Computed values

GGA-PBEsol gives InNi2Sn (Cmcm) a formation enthalpy of -0.11 eV atom⁻¹.
HSE gives ClHSTl2 (P4mm) a formation enthalpy of -0.54 eV atom⁻¹.
LAK gives AgCuSe4TiZn (I-4) a theoretical minimum vertical band gap of 1.333 eV.
HSE predicts that AlFe6Ge (P4/mmm) has a magnetic moment of 2.14 μ_B/atom.
LAK predicts that CsInCdBr6 (P312) has a theoretical band-gap energy of 3.53 eV.
r²SCAN predicts that WMo3S8 (P-6m2) has a theoretical band-gap energy of 0.99 eV.
GGA-PBEsol gives La3In2Ga (P-3m1) a basal-plane ρλ of 28.65 10⁻¹⁶ Ω m², a (ρλ)_c of 28.48 10⁻¹⁶ Ω m², a Voigt-Reuss-Hill Poisson ratio ν_VRH of 0.317, an aggregate compressional wave velocity V_P of 3.505 km/s, an isotropic aggregate V_S of 1.814 km/s and a Debye temperature from elastic constants of 198.4 K.
GGA-PBEsol gives NaLiCo2O4 (R-3m) (1 + 1 superlattice) a formation enthalpy of -1.46 eV atom⁻¹.
GGA-PBEsol gives Cu2ZrP2 (P-3m1) (+4.5% uniaxial strain along [0001]) a lowest zone-center optical phonon frequency (negative if imaginary) of 111.5 cm-1.
GGA-PBEsol predicts that BaCu4Sr (P6/mmm) has a resistivity ρ at 300 K of 14.7 micro-ohm cm.
r2SCAN+D3(BJ) gives S2Se4Ti3 (P3m1) a lowest zone-center optical phonon frequency (negative if imaginary) of 26.39 cm-1.
AM05 gives BiCo2K3O6 (C2/m) (remark: not the ground state) a theoretical band-gap energy of 0.00 eV.
As measured, N3SbZn2 (alloy, P63mc) has a band gap of 1.55 eV (film, 4.25 K, near-band-edge photoluminescence). M08-HX predicts that wurtzite-derived N3SbZn2 has a theoretical band-gap energy of 4.55 eV.
HSE predicts that CuGaSe2 (P3m1) (on the lattice of CuInSe2) has an electronic density of states near the Fermi level (within about 0.2 eV) of 0.102 states/eV per atom.
GGA-PBEsol predicts that AuK5O2Te (P4/mmm) (remark: without LO-TO splitting) has a maximum zone-center phonon frequency (no LO-TO splitting) of 596 cm-1.
r²SCAN gives Cd2HgSe6Zn3 (P3m1) (remark: without LO-TO splitting) a maximum zone-center phonon frequency (no LO-TO splitting) of 234 cm-1.
GGA-PBEsol gives BaLaRh2Ge2 (P4mm) an atomic volume of 22.9 Å3/atom.
GGA-PBEsol predicts that F6LiRbZr (P312) (remark: without LO-TO splitting) has a maximum zone-center phonon frequency (no LO-TO splitting) of 569 cm-1.
GGA-PBEsol gives CHfNbZn (P-3m1) a resistivity ρ at 300 K of 75.9 micro-ohm cm.
GAM predicts that Al7As4Sb3 (R3m) has an atomic volume of 26.9 Å3/atom.
r²SCAN gives Sr2Nb2Se7 (Cmc21) (remark: doubtful) an electron effective mass of 0.81 m_0.
MS0 gives HgMg3Se3Te (R3m) a ΔE_mix vs. P-43m HgMg3Se4 and P-43m HgMg3Te4 of 13.14 meV atom⁻¹.
Stillinger-Weber (force field) gives HgSe2Zn (R3m) an atomic volume of 25.3 Å3/atom.
rSCAN predicts that H6PtZn (R-3) (remark: doubtful: it includes the strain energy of another functional's geometry) has a formation enthalpy of 0.05 eV atom⁻¹.